| Formula | Symmetry | Case | observed | Method | Remark | Result |
|---|---|---|---|---|---|---|
| Au1 In1 Ni2 | #221 | - | - | PET-OMat-S (machine-learned potential) | - | highest Γ-point phonon frequency of the simulation cell 210.0 cm^-1; energy difference ΔE with respect to the Fm-3m ordered configuration 42.95 meV per atom |
| Au1 Ga1 Se2 | #166 | - | - | hybrid DFT (HSE06) | - | theoretical minimum direct band gap 1.153 eV |
| Au1 Co1 Na2 O4 | #6 | at a pressure of 6 GPa | - | DFT-PBEsol | - | highest spin moment of any atom 1.464 Bohr magnetons |
| Mo13 Ta1 W2 | #123 | - | - | LDA (VWN) | doubtful | mean density of states in a window of roughly ±0.4 eV centred on E_F 0.601 states/eV per atom |
| Ba2 Fe1 Pt1 Zn6 | #225 | - | - | SevenNet-l3i5 (machine-learned potential) | - | average volume per atom 22.9 Å^3/atom |
| C4H20Cl6Ir2O6 | #2 | - | - | TASK | - | theoretical minimum direct band gap 2.730 eV |
| Au2 Sb2 Sn1 | #166 | ε_biax = +3% in the (0001) plane | - | DFT (r2SCAN) | - | length of lattice vector a 4.269 Å; unit-cell parameter c 23.25 Å; crystallographic density D_x 10.26 g/cm³; average nearest-neighbor distance ⟨d_NN⟩ 2.867 Å; minimum first-shell distance around Sb 2.870 Å; largest Sb–ligand distance in the first coordination shell 3.105 Å |
| Cu1 Fe1 O3 Se1 Sr2 | #129 | - | ordered moment = 4.07 μB (for Fe, 1.5 K, neutron powder diffraction) | DFT-PBEsol | - | mean density of states in a window of roughly ±0.4 eV centred on E_F 0.385 states/eV per atom; electron spin polarization in an energy window around E_F -64.32 %; highest spin moment of any atom 3.474 Bohr magnetons |
| C2H6Zn | #14 | at a pressure of 3 GPa | - | HSE06+D3 | - | theoretical band gap E_g 5.26 eV |
| Se5 Ta1 W1 | #15 | - | - | PET-OMAD-S (machine-learned potential) | - | lowest optical phonon frequency at Γ (imaginary shown as negative) -25.21 cm^-1 |
| Fe2 Ga1 La1 | #194 | NSP calculation | - | hybrid DFT (HSE06) | - | mean density of states in a window of roughly ±0.4 eV centred on E_F 0.842 states/eV per atom |
| Bi2 O6 Te1 | #64 | at a pressure of 9 GPa | - | SG4 | - | average volume per atom 12.5 Å^3/atom |
| In2 Ru1 Zr6 | #189 | - | - | SevenNet-l3i5 (machine-learned potential) | - | bulk modulus B 92 GPa |
| Fe1 Hf2 Ti3 | #166 | - | - | MACE-MPA-0 (machine-learned potential) | - | bulk modulus B 137 GPa |
| CoCr2SnO6 | R3 | on the lattice of MnCr2SnO6 | - | hybrid DFT (HSE06) | - | highest spin moment of any atom 2.910 Bohr magnetons |
| Au1 Hf3 N1 | #221 | ε_biax = +1% in the (110) plane | - | PET-OMat-S (machine-learned potential) | - | average volume per atom 17.2 Å^3/atom |
| RbTaP2O8 | C2/m | - | - | hybrid DFT (HSE06) | - | length of lattice vector a 8.767 Å; lattice constant b 5.220 Å; unit-cell parameter c 8.592 Å; crystallographic density D_x 3.858 g/cm³; average nearest-neighbor distance ⟨d_NN⟩ 1.682 Å; lattice parameter β (conventional cell) 92.32 ° |
| Mg6 Mn1 O8 | #225 | - | - | BEEF-vdW | without LO-TO splitting | highest phonon wavenumber at q = 0 (without LO–TO splitting) 594 cm^-1 |
| Cs2ZrBr5Cl | I4mm | - | - | DFT-PBEsol | - | average volume per atom 34.4 Å^3/atom |
| HgZnSSe | R3m | - | - | PET-OMAD-S (machine-learned potential) | without LO-TO splitting | highest phonon wavenumber at q = 0 (without LO–TO splitting) 310 cm^-1 |
| Bi4 Rb4 Ti1 Zr1 | #23 | - | - | PBEsol+DMFT | - | largest screened d-shell local moment in the paramagnetic phase 0.208 Bohr magnetons; largest equal-time local magnetic moment of any d shell 1.611 Bohr magnetons |
| Br4 Cl2 Cs2 S1 | #139 | - | - | DFT-PBEsol | - | heat of formation -1.08 eV per atom |
| B4 C1 Cl6 O1 | #160 | - | - | HSE06+D3 | - | theoretical minimum direct band gap 5.479 eV |
| In2 Mg1 N4 Sn1 | #121 | using the MgIn2GeN4 cell parameters | - | hybrid DFT (HSE06) | - | theoretical band gap E_g 1.73 eV |